Computed values

Pb2TeS (P4/mmm), Bi substituting for Te, 1 in 8 / DFT (PBEsol) / computed energy gap between occupied and unoccupied states: 0.000 eV
Co3Pd2 (C2/m) / DFT (PBEsol) / atomic volume: 12.2 A^3/atom
Sc3B2Al3N8 (Pm) / DFT (PBEsol) / formation enthalpy: -1.25 eV per atom
Nb1 Se4 V1 (Cmmm) / DFT (PBEsol) / a: 8.665 Å / lattice constant b: 8.727 Å / c-axis length: 3.352 Å / calculated density: 6.023 g/cm³ / mean distance to the closest neighbouring atom: 2.454 Å / minimum interatomic distance: 2.415 Å
Ba1 Ge1 Sc1 Si1, (010) thin film, about 8 Å thick (on the ordered crystal's own axes), with Al for the outermost Ge / revPBE / density of electronic states g(E) within roughly 0.2 eV on either side of the Fermi level: 0.850 states/eV per atom
B2 Fe1 Ni1 (Amm2), (010)-oriented surface, 7.1 Å film / RPBE / density of electronic states g(E) within roughly 0.2 eV on either side of the Fermi level: 0.520 states/eV per atom / spin polarization ratio near the Fermi energy: -13.70 % / maximum site-projected spin moment: 2.135 μB
In1 P3 Sb2 (P-6m2) / PBE+D3(BJ) (remark: doubtful: it includes the strain energy of another functional's geometry) / formation enthalpy: 0.24 eV per atom
Pt2 S1 Se2 Te1 (P3m1) / r2SCAN+rVV10 / density of electronic states g(E) within roughly 0.4 eV on either side of the Fermi level: 0.258 states/eV per atom
Au1 Pd1 (P4/nmm), copper-for-palladium substitution, 1 in 16 / DFT (PBE) / a: 2.860 Å / c-axis length: 8.072 Å / ⟨dNN⟩ (dopant site, 12-fold coordination): 2.804 Å / change in average atomic volume: -0.510 %
AlBAs2, (11-20) film, about 9 Å thick ({110} on the underlying cubic axes), with P for the outermost As / DFT (PBE) / electron affinity: 4.58 eV
RuCo (P2/m), (001) surface, 12.7 Å film / PW91 / net magnetic moment μ: 0.66 Bohr magnetons per atom
Mo1 O6 V3 (R3) / PBE+D2 / density of electronic states g(E) within roughly 0.4 eV on either side of the Fermi level: 0.444 states/eV per atom / spin polarization ratio near the Fermi energy: 25.30 % / maximum site-projected spin moment: 0.992 μB
scandium orthotantalate (Pnc2), zirconium-for-scandium substitution, 1 in 4 / DFT (PBEsol) / energy of substitution: 1.40 eV
Cd1 Mg2 O4 Zn1 (P3m1), neutral missing magnesium atom (site 2 of 2), 32-atom cell, from the pure elements / SevenNet-0 (machine-learned potential) / energy of formation: 7.31 eV
Nb1 P2 Ta1 (Pc) / PET-OMat-S (machine-learned potential) / bulk elastic modulus: 197 GPa
Mo2 Ti1 (Fmmm), (010)-oriented surface, 4.6 Å film / DFT (PBE) / surface energy per unit area: 2.45 J/m^2
TiNbCN (I-4m2), B substituting for N (next to 4 Nb and 2 Ti), 12.5% B / DFT (PBEsol) / density of electronic states g(E) within roughly 0.4 eV on either side of the Fermi level: 0.343 states/eV per atom
Ge3 Pd5 Pt1 (Amm2), (010)-oriented surface, 5.8 Å film / DFT (PBEsol) / surface energy per unit area: 1.56 J/m^2
orthorhombic germanium(II) selenide / r2SCAN+rVV10 / atomic volume: 23.7 A^3/atom [observed: volume = 22.57 Å³/atom (diffraction)]
C1 I1 Y1, neutral missing iodine atom in a sheet, 24-atom cell, from the pure elements / SevenNet-l3i5 (machine-learned potential) / energy of formation: 1.96 eV
Janus SnSSe, free-standing 2D crystal, 2 layers / HSE06@PBE / computed Eg^dir: 1.874 eV
cubic indium digermanate, neutral missing germanium atom, 44-atom cell, from the pure elements / r2SCAN+D3(BJ) / energy of formation: 12.32 eV
Mg1 Te4 Zn3 (I-42m) / SevenNet-l3i5 (machine-learned potential) / atomic volume: 30.8 A^3/atom
Cu3Au-type PtNi3, (111)-oriented surface, 8.3 Å film / DFT (PBEsol) / mean distance to the closest neighbouring atom: 2.505 Å / slab thickness d between the centres of the outermost atoms: 6.251 Å / minimum interatomic distance: 2.487 Å
Ge2BiSbTe5 (Cm), (010) surface, 12.1 Å film / DFT (PBEsol) / surface energy per unit area: 0.17 J/m^2
Co2 Ga3 Ir1 (P4/mmm), (110)-oriented surface, 8.3 Å film / DFT (PBEsol) / work function Φ: 5.02 eV
WMo3 (Cmmm) / PET-MAD-S 1.6 (machine-learned potential) / formation enthalpy: 0.00 eV per atom
InGa2P2As (I-4m2), Te substituting for As, 1 in 5 / DFT (PBE) / a: 4.089 Å / c-axis length: 17.41 Å / ⟨dNN⟩ (dopant site, 4-fold coordination): 2.726 Å / change in average atomic volume: 2.766 %
NiZnS4 (P21/c), (010) surface, 8.6 Å film / DFT (r2SCAN) / mean distance to the closest neighbouring atom: 2.166 Å / slab thickness d between the centres of the outermost atoms: 7.112 Å / minimum interatomic distance: 2.047 Å
hafnium(IV) bromide (P2/c) / rev-vdW-DF2 / atomic volume: 32.2 A^3/atom
sodium iron arsenide (P4/nmm), (100)-oriented surface, 7.9 Å film / DFT (PBE) (remark: doubtful) / surface energy per unit area: 0.71 J/m^2
Mo1 Se4 W1 (P-6m2), neutral hydrogen interstitial, 24-atom cell, from the pure elements / DFT (r2SCAN) (remark: doubtful: it includes the strain energy of another functional's geometry) / energy of formation: 1.33 eV